SrI2 (Pbca): theory against experiment

Formation energy. Calculations give -1.941 eV/atom with r²SCAN+rVV10, -1.829 eV/atom with PET-OMat-S (machine-learned potential), -1.947 eV/atom with DFT-r2SCAN, -1.889 eV/atom with HSEsol, -1.966 eV/atom with DFT-HSE06, -1.91 eV/atom with DFT-PBEsol, -2.064 eV/atom with AM05, -1.927 eV/atom with HSE06+D3 and -2.21 eV/atom with r²SCAN+D3(BJ). Experiment gives -567 kJ/mol, or -1.96 eV/atom (formation enthalpy, 298 K), -135.5 kcal/mol, or -1.959 eV/atom (formation enthalpy, 298 K) and -562 kJ/mol, or -1.94 eV/atom (formation enthalpy, quoted from a thermochemical compilation).

Cohesive energy. Calculations give 3.46 eV/atom with diffusion Monte Carlo on cohesion (with LDA's fixed nodes), 3.38 eV/atom with DFT-r2SCAN and 3.56 eV/atom with r²SCAN+rVV10. Experiment gives 3.23 eV per atom (heats of formation), 234.3 kcal/mol, or 3.387 eV per atom (298 K), 224.2 kcal/mol, or 3.241 eV per atom and 225.5 kcal/mol, or 3.26 eV per atom.

Volume. Calculations give 40.63 Å³/atom with HSEsol, 42.98 Å³/atom with DFT-HSE06, 40.71 Å³/atom with PET-OMat-S+D3(BJ) (machine-learned potential), 42.69 Å³/atom with DFT-r2SCAN, 41.18 Å³/atom with r²SCAN+rVV10, 40.34 Å³/atom with DFT-PBEsol, 41.7 Å³/atom with r²SCAN+D3(BJ)-ATM and 39.2 Å³/atom with HSE06+D3. Measurements give 41.45 Å³/atom (diffraction) and 41.18 Å³/atom (diffraction).

Density. Calculations give 4.82 g/cm³ with HSE06+D3, 4.43 g/cm³ with DFT-r2SCAN, 4.65 g/cm³ with HSEsol, 4.59 g/cm³ with r²SCAN+rVV10 and 4.397 g/cm³ with DFT-HSE06. Measurements give 4.55 g/cm³.